{"formula": "orthorhombic CuPrEuS₃", "sg": "Pnma", "experiment": "a = 11.082, b = 4.071, c = 11.446 Å (powder X-ray diffraction, on the paper's own axes)", "xc": "PBE+U", "a [Å]": 11.17, "lattice parameter b [Å]": 4.099, "unit-cell parameter c [Å]": 11.55}
{"formula": "CaCO3", "sg": "Pnma", "case": "+2% uniaxial strain along [001]", "experiment": "CaCO3 (Pnma): a = 5.739, b = 4.962, c = 7.971 Å (diffraction, on the paper's own axes); unstrained CaCO3 (aragonite, Pnma): density 2.94 g/cm³ (specific gravity)", "xc": "GGA-PBE", "a [Å]": 6.611, "lattice parameter b [Å]": 8.470, "unit-cell parameter c [Å]": 4.633, "density [g cm⁻³]": 2.562, "⟨dNN⟩ [Å]": 1.516, "shortest Ca nearest-neighbour distance [Å]": 2.387}
{"formula": "orthorhombic NiEu₂P₃", "sg": "Pnma", "xc": "PBE+U", "a [Å]": 7.599, "lattice parameter b [Å]": 4.178, "unit-cell parameter c [Å]": 16.14}
{"formula": "trigonal potassium dichloroargentate", "sg": "P3̄m1", "xc": "r2SCAN meta-GGA", "a [Å]": 4.094, "unit-cell parameter c [Å]": 7.043, "density [g cm⁻³]": 3.538, "⟨dNN⟩ [Å]": 2.882}
{"formula": "KMnP", "sg": "P4/nmm", "case": "+1.5% biaxial strain in the (001) plane", "experiment": "unstrained KMnP (P4/nmm): a = 4.275, c = 7.668 Å (diffraction)", "xc": "GGA-PBE", "remark": "not the ground state", "a [Å]": 3.851, "unit-cell parameter c [Å]": 10.57, "density [g cm⁻³]": 2.649, "⟨dNN⟩ [Å]": 2.626, "shortest Mn nearest-neighbour distance [Å]": 2.286, "longest Mn–X distance (X = first-shell neighbor) [Å]": 2.286}
{"formula": "tetragonal TiCe₃O₈", "sg": "P4/mmm", "xc": "GGA-PBE", "a [Å]": 3.753, "unit-cell parameter c [Å]": 10.71, "density [g cm⁻³]": 6.563, "⟨dNN⟩ [Å]": 2.286}
{"formula": "orthorhombic Ta₃HfSi₄", "sg": "Pmm2", "case": "at 2.5 gigapascals", "xc": "GGA-PBE", "remark": "doubtful", "a [Å]": 3.295, "lattice parameter b [Å]": 8.063, "unit-cell parameter c [Å]": 4.908, "⟨dNN⟩ [Å]": 2.669, "shortest Hf nearest-neighbour distance [Å]": 2.722, "longest Hf–X distance (X = first-shell neighbor) [Å]": 2.968}
{"formula": "orthorhombic Sn₂Mn₂Sr", "sg": "Cmcm", "xc": "GGA-PBE", "a [Å]": 4.930, "lattice parameter b [Å]": 14.64, "unit-cell parameter c [Å]": 6.875}
{"formula": "TiMoN", "sg": "I-4m2", "xc": "GGA-PBE", "a [Å]": 4.246, "unit-cell parameter c [Å]": 8.029, "density [g cm⁻³]": 7.241, "⟨dNN⟩ [Å]": 2.083}
{"formula": "KBiPb2O6", "sg": "I-42m", "xc": "r2SCAN meta-GGA", "a [Å]": 5.848, "average nearest-neighbor distance at the 6-coordinate Pb site [Å]": 2.167}
{"formula": "orthorhombic TiHfN", "sg": "Pmn2₁", "case": "(010) in-plane biaxial strain of -1.2%", "xc": "GGA-PBEsol", "a [Å]": 3.081, "lattice parameter b [Å]": 5.211, "unit-cell parameter c [Å]": 5.007, "density [g cm⁻³]": 9.930, "⟨dNN⟩ [Å]": 2.112, "shortest Hf nearest-neighbour distance [Å]": 2.198}
{"formula": "orthorhombic CrMoO₆", "sg": "Amm2", "case": "(001) in-plane biaxial strain of +3.6%", "xc": "GGA-PBEsol", "a [Å]": 7.136, "lattice parameter b [Å]": 5.868, "unit-cell parameter c [Å]": 5.436, "density [g cm⁻³]": 3.559, "⟨dNN⟩ [Å]": 1.696, "shortest Cr nearest-neighbour distance [Å]": 1.583}
{"formula": "orthorhombic MoWNb₂Se₈", "sg": "Imm2", "case": "(010) in-plane biaxial strain of -3%", "xc": "PBE+D3(BJ)", "a [Å]": 3.249, "lattice parameter b [Å]": 25.56, "unit-cell parameter c [Å]": 5.627, "density [g cm⁻³]": 7.800, "⟨dNN⟩ [Å]": 2.544, "shortest Nb nearest-neighbour distance [Å]": 2.563}
{"formula": "monoclinic SnVAs₂Cl₂", "sg": "P2/m", "case": "at 1 gigapascals", "xc": "rVV10", "a [Å]": 5.575, "lattice parameter b [Å]": 3.277, "unit-cell parameter c [Å]": 7.771, "density [g cm⁻³]": 4.840, "⟨dNN⟩ [Å]": 2.473, "shortest As nearest-neighbour distance [Å]": 2.433}
{"formula": "KIn2Ga", "sg": "F-43m", "xc": "GGA-PBEsol", "a [Å]": 7.400, "density [g cm⁻³]": 5.548, "⟨dNN⟩ [Å]": 3.204}
{"formula": "monoclinic Al₃B₅As₈", "sg": "Pm", "xc": "PBE+D3(BJ)", "a [Å]": 6.191, "lattice parameter b [Å]": 3.293, "unit-cell parameter c [Å]": 12.77, "density [g cm⁻³]": 4.706, "⟨dNN⟩ [Å]": 2.076, "lattice angle β of the conventional cell [degrees]": 95.57}
{"formula": "tetragonal AuCs₂SbCl₆", "sg": "P4/mmm", "case": "at 1 gigapascals", "xc": "GGA-PBEsol", "a [Å]": 5.192, "unit-cell parameter c [Å]": 10.80, "density [g cm⁻³]": 4.547, "⟨dNN⟩ [Å]": 2.780, "shortest Cl nearest-neighbour distance [Å]": 2.596, "longest Cl–X distance (X = first-shell neighbor) [Å]": 2.793}
{"formula": "monoclinic Ge₂Si₃", "sg": "C2/m", "xc": "r2SCAN meta-GGA", "a [Å]": 12.95, "lattice parameter b [Å]": 3.911, "unit-cell parameter c [Å]": 9.562, "density [g cm⁻³]": 3.616, "⟨dNN⟩ [Å]": 2.372, "lattice angle β of the conventional cell [degrees]": 119.5}
{"formula": "GdAuIn4", "sg": "Cmcm", "xc": "PBE+U", "a [Å]": 4.493, "lattice parameter b [Å]": 17.23, "unit-cell parameter c [Å]": 7.749}
{"formula": "tetragonal Ni₄LuP₂", "sg": "P4₂/mnm", "experiment": "a = 7.047, c = 3.583 Å (polycrystal, powder X-ray diffraction)", "xc": "GGA-PBEsol", "a [Å]": 6.941, "unit-cell parameter c [Å]": 3.545, "density [g cm⁻³]": 9.173, "⟨dNN⟩ [Å]": 2.329, "shortest Lu nearest-neighbour distance [Å]": 2.746, "longest Lu–X distance (X = first-shell neighbor) [Å]": 3.103}
{"formula": "FePtNi6", "sg": "Fm-3m", "case": "-3% uniaxial strain along [111]", "xc": "GGA-PBEsol", "a [Å]": 7.068, "density [g cm⁻³]": 11.36, "⟨dNN⟩ [Å]": 2.467, "shortest Ni nearest-neighbour distance [Å]": 2.467, "longest Ni–X distance (X = first-shell neighbor) [Å]": 2.530, "mean strain normal to the load axis [%]": 0.811}
{"formula": "trigonal Al₃P₂As", "sg": "P3m1", "case": "(0001) in-plane biaxial strain of +1.6%", "xc": "GGA-PBE", "a [Å]": 4.008, "unit-cell parameter c [Å]": 9.590, "density [g cm⁻³]": 2.710, "⟨dNN⟩ [Å]": 2.407, "shortest As nearest-neighbour distance [Å]": 2.466, "longest As–X distance (X = first-shell neighbor) [Å]": 2.478}
{"formula": "orthorhombic GaIn₂P₃", "sg": "Imm2", "case": "uniaxially strained by -2.4% along [001]", "xc": "r2SCAN meta-GGA", "a [Å]": 4.090, "lattice parameter b [Å]": 12.29, "unit-cell parameter c [Å]": 5.632, "density [g cm⁻³]": 4.600, "⟨dNN⟩ [Å]": 2.423, "shortest Ga nearest-neighbour distance [Å]": 2.356}
{"formula": "WNbS3Te", "sg": "P3m1", "case": "+2.4% biaxial strain in the (0001) plane", "xc": "PBE+D3(BJ)", "a [Å]": 3.307, "unit-cell parameter c [Å]": 12.55, "density [g cm⁻³]": 6.989, "⟨dNN⟩ [Å]": 2.496, "shortest W nearest-neighbour distance [Å]": 2.442, "longest W–X distance (X = first-shell neighbor) [Å]": 2.444}